Calculated properties

## 1T-tin(IV) selenide
PBE+D3(BJ) results
calculated Eg (direct): 0.840 eV
measured: smallest direct gap = 1.62 eV (CdI2 type, single crystal, 300 K, forbidden direct transitions, optical absorption edge)

## Ga2TeSe [R3m], sheet, 1 layer
PBE+D3(BJ) results
calculated Eg (direct): 1.234 eV
measured: GaTe0.5Se0.5 (alloy, monoclinic, C2/m): band gap = 1.8 eV (nanostructure, photoluminescence)

## rhombohedral Ga2NAs [R3m, rhombohedral], (11-20) slab, 3.6 Å thick layer
DFT (PBE) results
calculated Eg (direct): 2.230 eV

## rhombohedral Sn3S5Se [R3, rhombohedral]
HSE06@PBE results
calculated Eg (direct): 2.059 eV